With HISS, we obtain for a (010) slab of ordered Cd₀.₄Zn₀.₆S [Cm] (5.8 Å slab) a calculated band gap of 3.6 eV. With DFT-HSE06, we obtain for ZrFe2Sn [Fm-3m] a calculated band gap of 1.7 eV. Calculations on BaLaNO [Pca2₁] with DFT-HSE06 yield a calculated band gap of 2.0 eV. Calculations on MgPb₄S₂Se₃ [R3m] with r²SCAN+rVV10 yield a calculated band gap of 0.5 eV. Calculations on BaMo₃Se₃ [P6₃/m] with optB86b-vdW yield a calculated band gap of 0.0 eV. With PBEsol+DMFT, we obtain for Hf₆VSb₂ [P6̄2m] a calculated band gap of 0.0 eV. Calculations on a (101̄0) slab of Sc₃PtGa₅ [P6̄2m] (11.4 Å slab) with HSEsol yield a calculated band gap of 0.0 eV. With DFT (LDA), we obtain for a (100) slab of CaNiSi₃ [I4mm] (6.1 Å slab) a calculated band gap of 0.0 eV. With DFT-HSE06, we obtain for a (112̄0) slab of Pb₃Sn₂Se₄Te [R3m] (6.5 Å slab) a calculated band gap of 0.9 eV. Calculations on a (001) slab of VCr₃ [Cmcm] (4.0 Å slab) with DFT-HSE06 yield a calculated band gap of 0.0 eV. With BLYP, we obtain for the (100) surface of Pt7Ag5 [P2/m] (5.9 Å film) a calculated band gap of 0.0 eV. In the lab, bulk Pt (Fm-3m) shows a band gap of 0 eV (a metal, no gap). With DFT-HSE06, we obtain for a (311) slab of fcc Pt (9.5 Å slab) a calculated band gap of 0.0 eV. Experiment gives bulk Sn (α (gray tin)) a band gap of 0.0 eV. Calculations on a (001) slab of bct Sn [I4/mmm] (16.9 Å slab) with DFT-HSE06 yield a calculated band gap of 0.0 eV. Calculations on a (100) slab of BaAg₃Sb₂ [C2/m] (7.9 Å slab) with DFT-HSE06 yield a calculated band gap of 0.0 eV. Calculations on BaIr [R3̄m] with DFT-HSE06 yield a calculated band gap of 0.0 eV. Experimentally, bulk Ta (Im-3m) has a band gap of 0 eV (a metal, no gap). Calculations on the (311) surface of Ta [Im-3m] (5.4 Å film) with DFT-HSE06 yield a calculated band gap of 0.0 eV.